Computed values

| compound | symmetry | system | method | remark | result | measured |
|---|---|---|---|---|---|---|
| chalcopyrite copper gallium diselenide | - | +0.8% strain applied along the [100] axis | r2SCAN meta-GGA | - | cell volume per atom 21.9 Å3/atom | unstrained CuGaSe2 (I-42d): volume = 21.76 Å³/atom (293 K, diffraction) |
| Cd$_{2}$HgSSe$_{2}$ | P1, triclinic | - | Stillinger-Weber (force field) | - | VRH shear modulus G 29.22 GPa; Young's modulus (Voigt–Reuss–Hill average) 74.66 GPa; Γ-point frequency of the computational cell's topmost phonon branch 352.8 cm^-1; alloy formation enthalpy from the Cc parent compounds Cd$_{3}$SSe$_{2}$ and Hg$_{3}$SSe$_{2}$ 0.985 meV/atom; Poisson's ratio (Hill) 0.278; speed of sound (longitudinal, polycrystalline) 3.867 km/s | - |
| magnesium mercury selenide Mg$_{3}$Hg$_{2}$Se$_{5}$ | I-4m2, tetragonal | - | HSE06 hybrid DFT | - | lowest optical phonon frequency at Γ (imaginary shown as negative) 23.08 cm^-1 | - |
| iron germanide Fe$_{5}$Ge | Cmmm, orthorhombic | - | r2SCAN meta-GGA | without LO-TO splitting | highest phonon wavenumber at q = 0 (without LO–TO splitting) 303 cm^-1 | - |
| intermetallic CoIr$_{3}$Ni | Cm, monoclinic | - | HSE06 hybrid DFT | - | calculated energy band gap 0.00 eV | - |
| SbAlSe3 | R3m | - | DFT-LDA | - | ΔE$_{f}$ -0.51 eV per atom | - |
| Sc2Se3 | P21/m | - | GGA-PBEsol | - | bulk modulus B 43 GPa | - |
| La$_{2}$Ru$_{2}$GeSi | P4mm, tetragonal | at a pressure of 2 GPa | PET-OMAD-S (machine-learned potential) | - | cell volume per atom 20.4 Å3/atom | - |
| AlB2N3 | P63mc | at 12 GPa | PET-OMAD-S (machine-learned potential) | - | cell volume per atom 7.1 Å3/atom | - |
| NaAlNH | P63mc | - | GGA-PBEsol | - | ΔE$_{f}$ -0.71 eV per atom | - |
| NaCu$_{2}$PSeS$_{3}$ | Cm, monoclinic | - | GGA-PBEsol | - | low-frequency dielectric constant 10.3 | - |
| In$_{3}$TeIS | P3m1, trigonal | - | rev-vdW-DF2 | - | ΔE$_{f}$ -0.45 eV per atom | - |
| KInS | P21/m | +2% biaxial strain in the (001) plane | r2SCAN meta-GGA | - | largest In–ligand distance in the first coordination shell 2.908 Å; (001) out-of-plane strain -1.269 % | - |
| NbVF6 | I4/mmm | +1% uniaxial strain along [110] | rMS-RPBEl | - | net spin moment 0.00 Bohr magnetons per atom | - |
| intermetallic WFe$_{4}$ | I4/mmm, tetragonal | - | HSE06 hybrid DFT | - | electronic DOS in a window of about ±0.2 eV centered on the Fermi energy 0.446 states/eV per atom; spin polarisation near the Fermi level -18.11 %; maximum spin magnetic moment on a single atom 3.064 μB | - |
| NaZnSeH | R-3m | - | PET-OMAD-S (machine-learned potential) | without LO-TO splitting | highest phonon wavenumber at q = 0 (without LO–TO splitting) 1603 cm^-1 | - |